First-principles data

Compound & Space group & Case & Method & Remark & Result & experimental value \\
\hline
cubic CaMgRuH6 & F-43m & Fe_Ru, 1 out of 4 & DFT-HSE06 & - & calculated widest gap near the Fermi level 3.875 eV; calculated gap between filled and empty levels 3.875 eV & - \\
Cd5SeTe4 & I-4m2 & neutral Se-on-Te antisite (site 2 of 2), 30-atom cell & HLE17 & - & calculated widest gap near the Fermi level 1.254 eV; calculated gap between filled and empty levels 1.254 eV & undoped Cd5SeTe4 (alloy, F-43m): band gap 1.43 eV (photoluminescence) \\
scheelite-type CaMoO4 & I41/a & Zr substituting for Ca, 1 in 4 & DFT (LDA) & doubtful: the moment doesn't fit the electron count, so bands are partly filled on this k-mesh & calculated widest gap near the Fermi level 2.732 eV; calculated gap between filled and empty levels 0.000 eV & undoped CaMoO4 (tetragonal scheelite, I41/a): band gap 3.79 eV (powder, UV-vis diffuse reflectance) \\
CaSiO3-walstromite & - & - & DD-PBE0 & - & calculated widest gap near the Fermi level 8.405 eV; calculated gap between filled and empty levels 8.405 eV & - \\
tetragonal K4H3F & I4/mmm & neutral Vac_F, 32 atoms/cell & DFT-HSE06 & - & calculated widest gap near the Fermi level 2.857 eV; calculated gap between filled and empty levels 1.199 eV; net spin moment of the cell 1 μB; largest spin moment on one atom 0.015 μB & - \\
orthorhombic Ga8AsSb7 & Amm2 & - & DFT-HSE06 & - & calculated widest gap near the Fermi level 0.672 eV; calculated gap between filled and empty levels 0.672 eV & - \\
monoclinic Bi2Sb2STe5 & Cm & I_Te (site 5 of 5), 1 out of 15 & HSE06+D3(BJ) & - & calculated widest gap near the Fermi level 0.604 eV; calculated gap between filled and empty levels 0.000 eV & - \\
β-K2SO4-type Ba2SiO4 & - & Rb_Ba (7-fold site), 1 out of 8 & HLE17 & - & calculated widest gap near the Fermi level 5.774 eV; calculated gap between filled and empty levels 0.000 eV & - \\
orthorhombic Na2AuSb & Cmcm & P_Sb, 1 out of 8 & DFT-r2SCAN & - & calculated widest gap near the Fermi level 0.501 eV; calculated gap between filled and empty levels 0.501 eV & - \\
tetragonal YBiO2I2 & P4mm & neutral Bi_i, 24 atoms/cell & HSE06+D3(BJ) & doubtful & calculated widest gap near the Fermi level 0.891 eV & - \\
K2SiP2 & Ibam & Ge substituting for Si, 1 in 6 & DFT-HSE06 & - & calculated widest gap near the Fermi level 1.920 eV; calculated gap between filled and empty levels 1.920 eV & - \\
cubic NaRa2O6At & Fm-3m & - & DFT-HSE06 & - & calculated widest gap near the Fermi level 3.098 eV; calculated gap between filled and empty levels 2.552 eV & - \\
wurtzite GaP & - & Cu_Ga, 1 out of 18 & DFT-HSE06 & - & calculated widest gap near the Fermi level 1.849 eV; calculated gap between filled and empty levels 0.000 eV & GaP (P63mc): band gap 2.19 eV (nanostructure, film, 10 K, photoluminescence excitation) \\
Sr2TaN3 & C2/c & P substituting for N (site 1 of 4), 1 in 12 & DD-RSH-CAM & - & calculated widest gap near the Fermi level 3.528 eV; calculated gap between filled and empty levels 3.528 eV & - \\
In2Al2As3Sb & Pmm2 & Te substituting for As (site 3 of 3), 1 in 12 & DFT-HSE06 & - & calculated widest gap near the Fermi level 0.732 eV; calculated gap between filled and empty levels 0.000 eV & - \\
monoclinic Ge4Si3 & Cm & neutral Li_i, 42 atoms/cell & DFT-HSE06 & - & calculated widest gap near the Fermi level 0.989 eV; calculated gap between filled and empty levels 0.000 eV & - \\